{"formula": "CsCuS6", "sg": "P-1", "xc": "PBE0", "formation energy [eV/atom]": -0.4}
{"formula": "zinc-blende GaSb", "sg": "F-43m", "xc": "revPBE+D3", "cell volume per atom [A^3/atom]": 28}
{"formula": "calcite-type GaBO3", "xc": "HSE06 hybrid DFT", "lattice parameter a [Å]": 4.571, "c-axis length [Å]": 14.255, "measured": "a = 4.571, c = 14.192 Å (single crystal, 293 K, single-crystal X-ray diffraction)"}
{"formula": "Ba8Sn4S15", "sg": "Pca2_1", "xc": "r2SCAN0", "cell volume per atom [A^3/atom]": 29}